Simulation summary

We ran HSE06@PBE on defect chalcopyrite CdGa2Te4 [#82] (ε = +1.5% along [001], all other strain components zero) and found that its computed min. direct gap is 1.615 eV.
We ran DFT (r2SCAN) on Rb3NbO8 [#121] and found that its volume per atom is 16.7 Å^3/atom.
When Ag2CuSn [#225] is calculated with DFT-PBEsol, the computed bandgap energy is 0.00 eV.
When macedonite (PbTiO3) (-1.6% axial strain in the [110] direction) is calculated with DFT (r2SCAN) (remark: doubtful), the electron effective mass m* is 0.98 m₀.
When Si2CGe [Cm] (+2.4% biaxial strain in the (010) plane) is calculated with DFT-PBE, the electronic density of states near the Fermi level (within about 0.4 eV) is 0.230 states/eV per atom.
We ran SevenNet-0 (machine-learned potential) on kesterite Ag2ZnSnS4 and found that its Debye temperature from elastic wave velocities is 202.2 K.
We ran PBE+D3(BJ) on HfTaSe4 [#10] and found that its shortest Se–neighbor distance in the first coordination shell is 2.603 angstrom and its largest Se–ligand distance in the first coordination shell is 2.655 angstrom.
We ran PBE+D3(BJ) on TaWS4 [P-6m2] and found that its electronic density of states near the Fermi level (within about 0.2 eV) is 0.388 states/eV per atom.
We ran rev-vdW-DF2 on W3MoS2Se6 [#156] (-3% axial strain in the [1-100] direction) and found that its computed min. direct gap is 0.997 eV.
When Au2CuSn3 [#8] (ε_biax = -2% in the (010) plane) is calculated with DFT (r2SCAN), the E(ε) − E(0) is 6.893 meV per atom and the mean in-plane stress σ_∥ (positive = tensile) is -2.641 GPa.
When CoPtNi6Si8 [#6] (under an applied pressure of 10 GPa) is calculated with r²SCAN+rVV10, the electronic density of states near the Fermi level (within about 0.4 eV) is 0.243 states/eV per atom.
We ran PBE+D3(BJ) on β-TiBr3 [P63/mcm] (+2.4% biaxial strain in the (0001) plane) (remark: doubtful) and found that its electronic density of states near the Fermi level (within about 0.2 eV) is 0.638 states/eV per atom and its spin polarization near the Fermi level is 64.53 %.
When SrBaTi2O6 [#123] is calculated with DFT-PBEsol, the electron effective mass m* is 0.56 m₀.
We ran DFT-PBEsol on orthorhombic LaScO3 [Pnma] (-2% biaxial strain in the (001) plane) and found that its electron effective mass m* is 1.14 m₀.
When fluorite CaF2 (+2% axial strain in the [001] direction) is calculated with r²SCAN+D3(BJ), the volume per atom is 13.5 Å^3/atom. In experiments on unstrained CaF2 (Fm-3m), the volume is 13.50 Å³/atom (100 K, diffraction).
When CoPt [#44] is calculated with EAM (force field), the compression modulus is 233 GPa.
When TiSn3Se8 [#12] is calculated with r²SCAN+D3(BJ), the computed bandgap energy is 0.00 eV.
When BaMgC2O6 [#166] (ε_biax = +0.75% in the (10-10) plane) is calculated with PET-OMAD-S (machine-learned potential), the volume per atom is 12.2 Å^3/atom. When unstrained BaMgC2O6 (R-3m) is measured, the volume is 12.21 Å³/atom (diffraction).
When VPtSe4 [#12] (ε_biax = +1.2% in the (100) plane) is calculated with PBE+D3(BJ), the electronic density of states near the Fermi level (within about 0.2 eV) is 0.412 states/eV per atom, the spin polarization near the Fermi level is 62.31 %, the maximum local spin moment is 1.331 μ_B, the E(ε) − E(0) is 2.227 meV per atom and the mean in-plane stress σ_∥ (positive = tensile) is 1.482 GPa.
When GaAl2As3 [P3m1] (-1.6% uniaxial strain along [1-100]) is calculated with DFT-PBEsol, the volume per atom is 22.7 Å^3/atom.
We ran DFT (r2SCAN) on MgCd2CuO4 [#156] and found that its computed bandgap energy is 0.00 eV.
We ran DFT-PBEsol on La4Y2O9 [#12] (ε_biax = -1.5% in the (100) plane) and found that its volume per atom is 14.9 Å^3/atom.
We ran DFT-PBE on In3Ga4AlAs8 [Pm] (-1% biaxial strain in the (001) plane) and found that its a-axis lattice constant is 5.834 angstrom, its lattice parameter b is 4.134 angstrom, its unit-cell edge length c is 16.91 angstrom, its volumetric mass density is 5.089 g/cm³, its mean nearest-neighbor separation is 2.521 angstrom and its shortest In–neighbor distance in the first coordination shell is 2.611 angstrom.
We ran hybrid DFT (HSE06) on Sr2RuSnO6 [I4/m] (at 2.5 GPa) and found that its maximum local spin moment is 1.193 μ_B.